First-principles data

Q: What does r²SCAN give for the (100) surface of SrHfO3 [Pnma] (8.7 Å film)?
A: The calculated band gap is 4.1 eV.
Experimentally, SrHfO3 (Pnma) has a band gap of 6.1 eV (film, spectroscopic ellipsometry).

Task: estimate the r2SCAN+D3(BJ) result for a sheet of Sb4SeTe5 [C2/m] (1 layer).
Answer: calculated band gap 0.8 eV

Task: estimate the PW91 result for SrCd2P2 [P-3m1, trigonal].
Answer: calculated band gap 0.8 eV
In experiments on it, the band gap is 1.29 eV (a direct gap, at 298 K, by photoluminescence, on a powder).

Task: estimate the HSE06@PBE result for K2PtS2 (010) [Immm, orthorhombic] (slab thickness = 6.9 Å).
Answer: calculated band gap 2.4 eV

Q: What does GGA-PBEsol give for zinc-blende beryllium telluride?
A: The calculated band gap is 1.8 eV.
Experimentally, it has a band gap of 2.8 eV.

Task: estimate the HSE06@PBE result for B4 magnesia (10-10) (slab thickness = 5.7 Å).
Answer: calculated band gap 4.5 eV
As measured, bulk MgO (Fm-3m) has a band gap of 7.8 eV.

Q: What does HSE give for a sheet of WMoSe4 [Pmmn] (2 layers)?
A: The calculated band gap is 1.7 eV.
Experimentally, Mo0.5W0.5Se2 (monolayer, P63/mmc) has an optical gap of 1.63 eV (monolayer, 12 K, photoluminescence).

Task: estimate the HSEsol result for rhombohedral lanthanum aluminum oxide [R-3c, rhombohedral].
Answer: calculated band gap 5.5 eV
In experiments on it, the band gap is 5.6 eV (perovskite).

Task: estimate the PBE+D3(BJ) result for the (11-20) surface of wurtzite CdSe [P63mc] (4.3 Å film).
Answer: calculated band gap 2.3 eV
Experimentally, bulk CdSe (P63mc) has a band gap of 1.7 eV (300 K).

Task: estimate the GGA-PBEsol result for FeCoPt6Ni4 [I4/mmm].
Answer: calculated band gap 0.0 eV

Task: estimate the PW91 result for a sheet of BN [P-6m2] (4 layers).
Answer: calculated band gap 4.3 eV
As measured, BN (P-6m2) has an optical gap of 6.15 eV (nanostructure, 1 layer, 4 K, deep-UV reflectance contrast).

Q: What does GGA-PBEsol give for hafnium titanate [I41md, tetragonal]?
A: The calculated band gap is 2.3 eV.
Experimentally, HfTiO4 (orthorhombic, Pbcn) has an optical gap of 3.42 eV (film, as deposited, indirect allowed transition, XPS Hf:Ti 0.48:0.52, optical absorption).

Q: What does optB88-vdW give for MoGeSi (100) [I4mm, tetragonal] (slab thickness = 8.2 Å)?
A: The calculated band gap is 0.0 eV.

Task: estimate the GGA-PBE result for Hf3ZrS4Te4 [Cm].
Answer: calculated band gap 0.0 eV

Q: What does HSE06@PBE give for In2SeS [R3m, rhombohedral]?
A: The calculated band gap is 0.9 eV.

Q: What does HSEsol give for rubidium magnesium hydride [Pm-3m, cubic]?
A: The calculated band gap is 3.2 eV.

Q: What does r²SCAN give for MgZnSe2 (110) [P4/mmm, tetragonal] (slab thickness = 13.6 Å)?
A: The calculated band gap is 0.0 eV.

Task: estimate the PBE+D3(BJ) result for a sheet of gold monoiodide [P42/ncm, tetragonal] (2L).
Answer: calculated band gap 1.5 eV

Task: estimate the GGA-PBEsol result for elemental silicon (110) [C2/m, monoclinic] (slab thickness 10.2 Å, H-passivated).
Answer: calculated band gap 1.4 eV
In the lab, bulk Si (diamond cubic, Fd-3m) shows a band gap of 1.1 eV.

Task: estimate the revPBE result for CoCu2 (110) [I4/mmm, tetragonal] (slab thickness = 3.5 Å).
Answer: calculated band gap 0.0 eV

Q: What does GGA-PBEsol give for ScGa2YN4 [P-42m, tetragonal]?
A: The calculated band gap is 1.2 eV.

Q: What does HSE06@PBE give for alpha-quartz BeF2 [P3121]?
A: The calculated band gap is 10.9 eV.

Q: What does HSE06@PBE give for wurtzite gallium(III) phosphide (11-20) [P63mc, hexagonal] (slab thickness = 7.7 Å)?
A: The calculated band gap is 2.4 eV.
As measured, GaP (P63mc) has a band gap of 2.19 eV (nanostructure, film, 10 K, photoluminescence excitation).

Q: What does HSEsol give for La6TiVO12 [P-62m]?
A: The calculated band gap is 0.0 eV.